DFT results

AgAuSb2Te2 (Cm); LDA; volume per atom: 26 Å³ per atom
orthorhombic CsAg<sub>2</sub>BrCl<sub>2</sub> (Cmcm); PBEsol; volume per atom: 30 Å³ per atom
hexagonal Ca<sub>3</sub>Sn (P6<sub>3</sub>/mmc); SevenNet-l3i5 (machine-learned potential); volume per atom: 32 Å³ per atom
monoclinic Sn<sub>2</sub>TiPtS<sub>4</sub>Te<sub>4</sub> (Cm); PBEsol; volume per atom: 26 Å³ per atom
monoclinic FeMnPtPd<sub>2</sub>Ni<sub>3</sub> (Pm); MACE-MPA-0 (machine-learned potential); volume per atom: 13 Å³ per atom
PbMn2I6 (C2/m); SevenNet-l3i5+D3(BJ) (machine-learned potential); volume per atom: 36 Å³ per atom
orthorhombic BaEr<sub>2</sub>NiO<sub>5</sub> (Immm); r²SCAN; volume per atom: 13 Å³ per atom [measured: volume = 13.44 Å³/atom (diffraction)]
Mg4Au2In (R-3m); MACE-MPA-0 (machine-learned potential); volume per atom: 21 Å³ per atom
triclinic SrInBF<sub>6</sub> (P1); rVV10; volume per atom: 17 Å³ per atom
trigonal Mg<sub>3</sub>IrCu<sub>2</sub> (P-3m1); SevenNet-l3i5 (machine-learned potential); volume per atom: 15 Å³ per atom
monoclinic In<sub>3</sub>Au<sub>2</sub>Sb<sub>3</sub>P<sub>2</sub> (C2/m); MACE-MPA-0 (machine-learned potential); volume per atom: 24 Å³ per atom
RbK₅P₂ (P3m1); PET-OMAD-S (machine-learned potential); volume per atom: 35 Å³ per atom